First-principles data

Within r2SCAN+D3(BJ), C5H5Cl3Ti (space group P2_1/m) (P = 1 GPa) is found to have a longest distance from Ti to its first shell of neighbours of 2.343 Å and a change in volume of -7.065 %.
coesite (silica) (space group C2/c) (ε_biax = -1.6% in the (010) plane) was studied in non-SCC DFTB (tight binding), where its energy relative to the unstrained cell equals 4.295 meV/atom and its mean in-plane stress, positive in tension equals -3.796 GPa.
Within r2SCAN+D3(BJ), rhombohedral sulfur (space group R-3) is found to have a volume of 23 Å³ per atom. In experiments on it, the volume is 24.10 Å³/atom (diffraction).
ReFe2Si3 (space group Cmmm) was studied in DFT-LDA, where its net magnetic moment equals 0.5 μB per atom.
Hf4FeCuP2 (space group Pm) was studied in DFT (PBEsol), where its volume equals 16 Å³ per atom.
Within r2SCAN+rVV10, Sn2SeTe (space group Cm) (+1% uniaxial strain along [100], other dimensions held) is found to have a mean distance to the nearest neighbour of 2.805 Å, a shortest distance from Te to its first shell of neighbours of 2.976 Å and a longest distance from Te to its first shell of neighbours of 3.374 Å.
Ta2W3Co4 (space group P-3m1) (constrained to the Ta2W3Mo4 lattice) was studied in HSE06 hybrid DFT, where its net magnetic moment equals 0.9 μB per atom.
PbCoF4 (space group C2/m) was studied in LAK, where its largest spin moment on one atom equals 2.772 μB.